Simulation summary

## tin lead telluride Sn2PbTe3 [P6_322, hexagonal]
GGA-PBEsol results
remark: doubtful: the cell and its end members may not have kept one structure
energy of mixing from PbTe and SnTe in the P63/mmc structure: 4.075 meV/atom

## ordered Ba0.5Ca0.5HOAt [Cm, monoclinic]
HSE06 hybrid DFT results
lattice constant a: 12.76 Å
lattice constant b: 4.422 Å
lattice constant c: 7.811 Å
density: 5.057 g/cm³
mean distance to the nearest neighbour: 1.893 Å
β of the conventional cell: 109.8 °

## silver silicide AgSi [Immm, orthorhombic]
HSE06 hybrid DFT results
volume: 18.0 Å³ per atom

## GeO2 [I-4m2, tetragonal]
GGA-PBEsol results
remark: without LO-TO splitting
highest zone-center phonon: 913 cm⁻¹
expt.: GeO2 (rutile-type, P42/mnm): highest zone-centre phonon = 873 cm⁻¹ (300 K, micro-Raman spectroscopy)

## beryllium mercury zinc telluride Be2Hg2Zn3Te7 [R3m, rhombohedral]
HSE06 hybrid DFT results
density: 6.215 g/cm³
mean distance to the nearest neighbour: 2.593 Å
lattice constant a: 4.320 Å
lattice constant c: 74.81 Å
mean distance from the Be site to its 4 nearest neighbours: 2.551 Å

## vanadium tantalum niobium carbide VTa2NbC4 [P4/mmm, tetragonal]
SevenNet-l3i5 (machine-learned potential) results
remark: without LO-TO splitting
highest zone-center phonon: 780 cm⁻¹

## In4AsBi3 [P-43m]
SevenNet-0 (machine-learned potential) results
remark: without LO-TO splitting
highest zone-center phonon: 175 cm⁻¹

## V-Co-Ni compound V2Co3Ni [Cmmm, orthorhombic]
r2SCAN meta-GGA results
formation energy: -0.04 eV per atom

## MgLa2FeSe6 [R-3]
GGA-PBEsol results
transverse speed of sound in a polycrystal: 1.301 km/s
elastic Debye temperature: 155.9 K

## vanadium zirconium tin selenide VZrSnSe6 [R3, rhombohedral]
rVV10 results
shear modulus (Hill average): 16.29 GPa
Young's modulus (Hill average): 42.19 GPa
elastic constant C11: 82.76 GPa
elastic constant C12: 32.73 GPa
elastic constant C13: 16.94 GPa
elastic constant C33: 38.77 GPa

## SSe2 [C2, monoclinic], +1% biaxial strain in the (010) plane, other dimensions held
r2SCAN+rVV10 results
remark: doubtful: it relaxed to a cell whose proportions differ from the given one's by over 8%
energy relative to the unstrained cell: 1.252 meV/atom
mean in-plane stress, positive in tension: 0.747 GPa

## lanthanum lutetium oxide LaLu3O6 [Pmn2_1, orthorhombic], +1% biaxial strain in the (100) plane
r2SCAN meta-GGA results
lattice constant a: 3.281 Å
lattice constant b: 6.025 Å
lattice constant c: 13.29 Å
density: 9.607 g/cm³
mean distance to the nearest neighbour: 2.266 Å
shortest distance from O to its first shell of neighbours: 2.165 Å

## ordered Cd0.2Zn0.8O [R3m, rhombohedral], +3% biaxial strain in the (0001) plane
HSE06 hybrid DFT results
strain normal to the (0001) plane: -2.446 %

## fluorite-type SrCl2 [Fm-3m], -0.8% uniaxial strain along [110]
HISS+SOC results
computed smallest direct gap: 7.438 eV
expt.: unstrained SrCl2 (Fm-3m): band gap = 7.5 eV (Cl K and L2)

## La2SbAs [P4/mmm]
PET-OMAD-S (machine-learned potential) results
shear modulus (Hill average): 12.60 GPa
Young's modulus (Hill average): 35.63 GPa
highest zone-centre vibration of the computed cell: 136.3 cm⁻¹
energy of mixing from LaSb and LaAs in the Fm-3m structure: 43.96 meV/atom
Poisson's ratio (Hill average): 0.414
longitudinal speed of sound in a polycrystal: 3.711 km/s

## lutetium chromium oxide Lu2CrO6 [I-42m, tetragonal], on the lattice of Lu2MoO6
r2SCAN meta-GGA results
lowest optical phonon at the zone centre (negative if imaginary): 75.72 cm⁻¹